We ran PBEsol on Ti4AlC2Sn (P-6m2, no. 187) (under +4.5% shear between [11-20] and [0001]) and found that its density of states within about 0.2 eV of the Fermi level is 0.356 states/eV per atom, its energy relative to the unstrained cell is 9.843 meV/atom and its shear stress is 4.910 GPa. Measurements on InP (F-43m) find a volume of 25.41 Å³/atom (diffraction). When WZ InP is calculated with GFN1-xTB (tight binding), the volume is 26.7 Å³ per atom. When ordered SnS0.25Se0.25Te0.5 (P2/m, no. 10) is calculated with PBEsol (remark: doubtful: it includes the strain energy of another functional's geometry), the formation energy is -0.34 eV per atom. We ran AM05+U on Li2MnV3O8 (R3m, no. 160) (R3 starting model, optimized at 2 GPa) and found that its net magnetic moment is 0.57 μB per atom. In experiments on Ba2BiSbO6 (R-3), the volume is 15.66 Å³/atom (diffraction). We ran PBE on rhombohedral Ba2BiSbO6 and found that its volume is 16.1 Å³ per atom. We ran PBEsol on ScCrGa2 (Pmmm, no. 47) (fixed ScNbGa2 cell) and found that its mean distance to the nearest neighbour is 2.727 Å and its mean distance from the Cr site to its 12 nearest neighbours is 2.827 Å. We ran PBE on CuRhAl (Pmmm, no. 47) and found that its density of states within about 0.2 eV of the Fermi level is 0.383 states/eV per atom, its mean Fermi velocity is 7.061 10⁵ m/s, its shear modulus (Hill average) is 47.09 GPa, its Young's modulus (Hill average) is 125.5 GPa, its Poisson's ratio (Hill average) is 0.333 and its longitudinal speed of sound in a polycrystal is 5.367 km/s. Experimentally, unstrained CdTe (F-43m) has a band gap of 1.44 eV (298 K). We ran GW (G0W0 from PBE) on CdTe (biaxially strained by +1% in the (111) plane) and found that its computed band gap is 1.32 eV.